DFT results

ordered Ga0.5Al0.5P in P-4m2, No. 115, in the unit cell of InAlP2 by PBE => hole effective mass mh* harmonically averaged over directions 0.213 m0
Mo2Nb2CO3 in P3m1, No. 156 by rev-vdW-DF2 => volume per atom 11 A^3/atom
BiAlSc2O6 in R3, No. 146, ε_biax = -1% in the (0001) plane by PBEsol => unit-cell parameter a 5.331 Å, lattice parameter c 13.84 Å, density ρ 6.171 g/cm³, mean distance to the closest neighbouring atom 1.999 Å, shortest Bi–neighbor distance in the first coordination shell 2.301 Å, first-shell Bi bond distance (max.) 2.448 Å
BeS in Fm-3m by PET-OMAD-S+D3(BJ) (machine-learned potential) => total energy per atom referenced to the zinc-blende (B3) structure 459.0 meV atom⁻¹
TaWS3Se in P3m1, No. 156 by PBE+D3(BJ) => volume per atom 19 A^3/atom
CuMgO2 in P3m1, No. 156, ordering with P3m1 symmetry, 25% of pairs unlike by LDA => calculated Eg 0.0 eV
Zn2MnS3 in I-4m2, No. 119 by r²SCAN+rVV10 => hole effective mass mh* harmonically averaged over directions 0.901 m0, maximum local spin moment 3.993 Bohr magnetons
Sn4Cu3Au in Pmma, No. 51, ε_biax = +1% in the (001) plane by PET-MAD-S 1.6 (machine-learned potential) => energy relative to the unstrained structure 1.505 meV atom⁻¹, mean biaxial stress (tension positive) 1.203 GPa
ZrVS4 in P2/m, No. 10 by HSEsol => maximum local spin moment 1.003 Bohr magnetons
In6GaP7 in R3m, No. 160 by PBEsol => hole effective mass mh* harmonically averaged over directions 0.128 m0
B2NP in Amm2, No. 38 by HSE06@PBE => calculated Eg 1.8 eV
1T-vanadium ditelluride, +1% axial strain in the [0001] direction by PBE+D3(BJ) => volume per atom 23 A^3/atom; vs observed: unstrained VTe2 (C2/m): volume 24.47 Å³/atom (diffraction)
Mo2NbTi in C2/m, No. 12 by PET-OMat-S (machine-learned potential) => lowest optical-branch frequency at the BZ center (negative for an imaginary mode) 151.8 cm^-1
Sc2BaSi2 in P4mm, No. 99 by WC (remark: doubtful) => effective mass of electrons 2.43 m0
ordered TiSi0.625Ge0.375 in C2/m, No. 12 by r²SCAN (remark: doubtful: the average over energy may be far from the value at the Fermi level itself, and can even change the other way) => density of states N(E) averaged over approximately EF ± 0.4 eV 0.526 states/eV per atom
BiCdO2Cl in P2_1/m, No. 11, -0.5% axial strain in the [001] direction by PBE+D3(BJ) => first-shell Cl bond distance (max.) 2.535 Å, mean transverse strain ε_trans 0.197 %
ordered LiTa0.5Nb0.5O3 in R3, No. 146 by r²SCAN => volume per atom 11 A^3/atom
Zn5MgS6 in Cm, No. 8, 2 GPa by PBE => first-shell Mg bond distance (max.) 2.428 Å, (V − V0)/V0 -2.796 %
rock-salt rubidium hydride in Fm-3m, No. 225, ε_biax = -1% in the (001) plane by PBEsol => hole effective mass mh* harmonically averaged over directions 0.780 m0, energy relative to the unstrained structure 1.006 meV atom⁻¹, mean biaxial stress (tension positive) -0.346 GPa
Hg2SbI in P-6m2, No. 187, 0.5 GPa by PBE => D(EF) 0.555 states/eV per atom, ⟨vF⟩ 5.722 10⁵ m/s
2H-YCuO2 in P63/mmc, at 12 GPa by HSE06 => calculated minimum direct band gap 4.272 eV
PbGeSb2TeSe4 in Cm, No. 8 by r²SCAN (remark: doubtful: the gap is so narrow that the bands may be inverted) => hole effective mass mh* harmonically averaged over directions 0.177 m0
W3VCN3 in P3m1, No. 156 by PET-MAD-S 1.6 (machine-learned potential) => G_VRH 163.1 GPa, isotropic Young's modulus in the Voigt–Reuss–Hill (VRH) scheme 417.0 GPa, elastic stiffness coefficient c11 525.5 GPa, elastic stiffness coefficient c12 180.6 GPa, elastic stiffness coefficient c13 188.3 GPa, elastic stiffness coefficient c33 681.4 GPa
ordered W0.5Mo0.5O3 in Cmm2, No. 35, -1% axial strain in the [100] direction by PBE => volume per atom 14 A^3/atom
Ti2HfCN2 in I4mm, -1.2% biaxial strain in the (001) plane by PBEsol => volume per atom 10 A^3/atom
NbW7 in P-4m2, No. 115 by PBE => density of states N(E) averaged over approximately EF ± 0.2 eV 0.462 states/eV per atom
Mo3C2P in R32, No. 155, ε_biax = -1% in the (0001) plane by PBE => unit-cell parameter a 5.226 Å, lattice parameter c 8.897 Å, density ρ 8.116 g/cm³, mean distance to the closest neighbouring atom 2.244 Å, shortest P–neighbor distance in the first coordination shell 2.325 Å, first-shell P bond distance (max.) 2.325 Å
Cu3Al in P-3m1 by PBE => formation energy per atom 0.0 eV atom⁻¹; vs observed: Cu3Al (phase not stated): formation enthalpy -16.8 kcal/mol, or -0.182 eV/atom (298 K)
NbWS4 in P-6m2, No. 187, ε_biax = -1% in the (0001) plane by PBE => calculated Eg 0.0 eV
Ti2Nb3N5 in C2/m, +2% uniaxial strain along [100] by r²SCAN => density of states N(E) averaged over approximately EF ± 0.2 eV 0.401 states/eV per atom, energy relative to the unstrained structure 2.718 meV atom⁻¹, uniaxial normal stress (compression negative) 5.019 GPa
YIn5N6 in P-3m1 by PBEsol (remark: doubtful) => hole effective mass mh* harmonically averaged over directions 0.432 m0
VRuSi4 in P4/mmm, No. 123 by PBEsol => formation energy per atom -0.3 eV atom⁻¹